[HSE06@PBE] orthorhombic Al1 Ga2 N3 in Imm2, (010) surface, 19.1 Å thick film: E_vac − E_CBM = 3.5 eV
[GGA-PBE] rock-salt yttrium bismuthide, neutral Bi vacancy, 32-atom host supercell, Y-rich regime (remark: doubtful): defect formation energy = 1.0 eV
[LDA] tetragonal Cd1 Cu2 O4 in I4_1/amd: a-axis lattice constant = 5.429 Å, lattice parameter c = 11.01 Å
[r²SCAN] Al in I4/mmm: atomic volume = 16 A^3/atom; vs experiment: Al (Fm-3m): volume = 16.60 Å³/atom (diffraction)
[PBE+D3(BJ)] monoclinic Mo2 Nb2 S3 Se2 Te3 in Pm: atomic volume = 21 A^3/atom
[rev-vdW-DF2] orthorhombic In2 S1 Te1 in Pmn2_1, (100) surface, 4.2 Å thick film: VBM depth below vacuum = 5.5 eV
[GGA-PBEsol] rhombohedral silver in R-3m, (11-20) surface, 4.3 Å thick film: N(E) within ~0.2 eV of EF = 0.314 states/eV per atom
[GGA-PBEsol] orthorhombic silver copper sulfide in Cmcm, (010) surface, 6.7 Å thick film: VBM depth below vacuum = 4.9 eV
[LDA] orthorhombic Cd1 Mg1 O4 Pb1 in Imma: atomic volume = 13 A^3/atom
[r²SCAN] MnCoO3 in R-3 (remark: not the ground state): magnetic moment = 1.2 μ_B/atom; vs experiment: saturation moment per atom = 0.144 μB (ilmenite, extrapolated to 0 K and infinite field)
[HSE06@PBE] sodium niobate, (10-11) slab, ca. 9 Å thick, outermost oxygen exchanged for selenium: VBM depth below vacuum = 6.9 eV
[GGA-PBEsol] orthorhombic sodium antimonide in Cmcm, neutral Sb interstitial, -1.2% biaxial strain in the (11-20) plane, 32-atom supercell: maximum change in position of a host atom = 2.677 Å
[GGA-PBEsol] Zr5Al2C3 in C2/m, Ti substituting for Zr (site 3 of 3), 1 in 15: N(E) within ~0.4 eV of EF = 0.357 states/eV per atom
[rSCAN] beta-antimony tetroxide in C2/c, (110) surface, 10.1 Å thick film: electron work function = 5.9 eV
[PBE+D4] rock-salt barium telluride in Fm-3m: atomic volume = 42 A^3/atom; vs experiment: volume = 42.62 Å³/atom (diffraction)
[LDA] zinc-blende ZnO, neutral interstitial H atom, 32-atom host supercell, O-rich regime (remark: doubtful: it includes the strain energy of another functional's geometry): defect formation energy = 0.4 eV